Calculated properties

At the GGA-PBEsol level, WS2 (Pnma) shows a volume of 18 Å³ per atom. Experimentally, WS2 (R3m) has a volume of 17.74 Å³/atom (diffraction). According to DFT-LDA, ordered HfSe0.5S0.5 (Imm2) has a volume of 17 Å³ per atom. At the MACE-MPA-0 (machine-learned potential) level, Ir4CoCu4Al7 (Cmm2) (-0.75% (100) biaxial strain) shows a volume of 13 Å³ per atom. According to PET-OMat-S (machine-learned potential), TaNbPt6 (P4/mmm) has a volume of 16 Å³ per atom. According to GGA-PBEsol, Li2MnF6 (P-31m) has a volume of 10 Å³ per atom. In experiments on Li2MnF6 (P-3m1), the volume is 10.44 Å³/atom (diffraction). According to GGA-PBEsol, tetragonal BaTiO3 (P4mm) (ε_[001] = -2%, uniaxial) has a volume of 13 Å³ per atom. In the lab, unstrained BaTiO3 (P4mm) shows a volume of 12.86 Å³/atom (diffraction). At the GGA-PBE level, VNbO4 (Cmmm) (-1% (100) biaxial strain) shows a volume of 11 Å³ per atom. According to MACE-MPA-0+D3(BJ) (machine-learned potential), In2AlAs3 (P3m1) has a volume of 27 Å³ per atom. At the GGA-PBEsol level, gray tin (Sn) shows a volume of 35 Å³ per atom. When it is measured, the volume is 34.19 Å³/atom (diffraction). At the PET-OMAD-S (machine-learned potential) level, rock salt LaP (-1.5% (001) biaxial strain) shows a volume of 26 Å³ per atom. When unstrained LaP (Fm-3m) is measured, the volume is 27.18 Å³/atom (diffraction). At the PBE+D3(BJ)-ATM level, SnZrO3 (R3m) shows a volume of 15 Å³ per atom. At the PET-OMat-S+D3(BJ) (machine-learned potential) level, Ta2O5 (Cmmm) (ε_[001] = +1.5%, uniaxial) shows a volume of 14 Å³ per atom. Measurements on unstrained Ta2O5 (Pmmm) find a volume of 12.73 Å³/atom (diffraction). According to GGA-PBE, CdZn5S5Te (P3m1) has a volume of 22 Å³ per atom. According to DFT-LDA, CrIr3 (Pm-3m) has a volume of 13 Å³ per atom. According to GGA-PBE, MoNiB (Pnma) has a volume of 10 Å³ per atom. According to GGA-PBE, GeSi2O6 (C222) has a volume of 15 Å³ per atom.